Simulation summary

When HfSnO4 (space group Pmn21) is calculated with DFT-PBE, the cell parameter a is 3.230 angstrom, the cell length b is 9.696 angstrom, the c is 4.852 angstrom, the volumetric mass density is 7.895 g cm⁻³ and the avg. NN distance rNN is 2.092 angstrom. When LiAlHf2O6 (space group P4/mmm, #123) is calculated with DFT-r2SCAN, the atomic volume is 12.8 Å3/atom. When ordered Hf0.5Zr0.5O2 (space group Pmmn, #59) is calculated with HSE06@PBE, the calculated smallest direct gap is 6.218 eV. When copper aluminium diselenide (space group Amm2, #38) (under biaxial strain of -1% in the (001) plane) is calculated with rev-vdW-DF2, the atomic volume is 20.1 Å3/atom. Experimentally, unstrained CuAlSe2 (I-42d) has a volume of 21.54 Å³/atom (diffraction). We ran HSE06@PBE on zinc tin trioxide (space group R32, #155) and found that its calculated VBM–CBM gap is 2.75 eV. In experiments on ZnSnO3 (phase not stated), the band gap is 3.5 eV (1e+20 carriers per cm³). When HfWO5 (space group I4mm, #107) is calculated with r²SCAN+rVV10, the calculated VBM–CBM gap is 1.95 eV. We ran DFT-r2SCAN on 6H-perovskite NaBa3Ru2O9 (remark: not the ground state; doubtful: it includes the strain energy of another functional's geometry) and found that its formation energy is -2.11 eV atom⁻¹. We ran DFT-PBEsol on zinc germanium dinitride (space group P3m1, #156) (under biaxial strain of +0.75% in the (0001) plane) and found that its lowest Γ-point phonon frequency excluding acoustic modes (imaginary reported as negative) is 118.7 cm-1. When CsMnAs2Te7 (space group C2, #5) is calculated with DFT-HSE06, the magnetic moment is 0.28 μB per atom. When InGa3Al3As7 (space group Cm, #8) is calculated with DFT-PBEsol, the mean distance between the arsenic site and the 4 closest atoms is 2.483 angstrom. We ran DFT-r2SCAN on HfTi2N3 (space group P-3m1) and found that its formation energy is -1.96 eV atom⁻¹. When a freestanding sheet of ordered W0.5Mo0.5S2 (uniaxial ΔL/L0 = -0.75% along the in-plane direction orthogonal to a shortest lattice vector) is calculated with HSE06@PBE, the calculated smallest direct gap is 2.410 eV. We ran DFT-PBE on KTaSe3 (space group Pm-3m) and found that its density of states N(E) averaged over approximately EF ± 0.2 eV is 0.432 states/eV per atom. We ran Stillinger-Weber (force field) on ordered Cd0.8Hg0.2S (space group I-4m2, #119) ([100], [001] shear strain component = +3%) and found that its energy difference ΔE with respect to the unstrained lattice is 2.966 meV/atom and its shear component of the stress tensor is 1.270 GPa. When PbRu2SnO6 (space group P4/mmm, #123) is calculated with DFT-PBE (remark: doubtful), the density of states N(E) averaged over approximately EF ± 0.2 eV is 0.467 states/eV per atom and the largest local spin magnetic moment μ_spin is 0.950 μ_B. When Ca7CoPb2O12 (space group C2, #5) is calculated with PBE+U, the cell parameter a is 9.838 angstrom, the cell length b is 9.705 angstrom, the c is 6.796 angstrom and the conventional unit cell angle β is 94.40 deg. We ran DFT-r2SCAN on ThWB4 (space group Cmmm, #65) and found that its volumetric mass density is 11.18 g cm⁻³, its avg. NN distance rNN is 2.060 angstrom, its cell parameter a is 7.510 angstrom, its cell length b is 9.653 angstrom, its c is 3.763 angstrom and its mean distance between the tungsten site and the 11 closest atoms is 2.445 angstrom. Measurements on it find a density of 11.25 g/cm³ (X-ray density, X-ray diffraction). We ran DFT-PBE on BaPbZr2O6 (space group Pmm2) (-2.4% uniaxial strain along [100]) and found that its distance from oxygen to the furthest atom in its first coordination sphere is 2.300 angstrom and its strain averaged over the two transverse directions is 0.779 %. When KNbCl6 (space group I-4m2) is calculated with PBE+D3(BJ), the ε∞ (isotropic average) is 3.370, the zero-frequency electronic refractive index (directional average) is 1.836 and the birefringence Δn (ne − no) is 0.000. When ordered Si0.5Ge2.5N4 (space group R-3m, #166) ([11-20], [1-100] shear strain component = +2.25%) is calculated with HSE06@PBE, the calculated smallest direct gap is 3.231 eV. When M-YTaO4 (space group C2/c) is calculated with r²SCAN+rVV10, the calculated smallest direct gap is 4.739 eV. Experimentally, YTaO4 (C2/c) has a band gap of 5.0 eV (transmittance). We ran DFT (LDA) on Ti3NiSi4 (space group Pm, #6) (under uniaxial strain of +1.5% in the [010] direction) and found that its distance from nickel to the furthest atom in its first coordination sphere is 2.838 angstrom and its strain averaged over the two transverse directions is -0.797 %. We ran PET-OMat-S (machine-learned potential) on hexagonal ferrous selenide (under biaxial strain of -1.5% in the (0001) plane) and found that its energy difference ΔE with respect to the unstrained lattice is 2.882 meV/atom and its ⟨σ∥⟩ (tension positive) is -1.397 GPa. We ran PET-OMAD-S (machine-learned potential) on calcium difluoride (space group Pmc2_1, #26) ([100], [010] shear strain component = +3.38%) and found that its energy difference ΔE with respect to the unstrained lattice is 0.869 meV/atom and its shear component of the stress tensor is 0.509 GPa.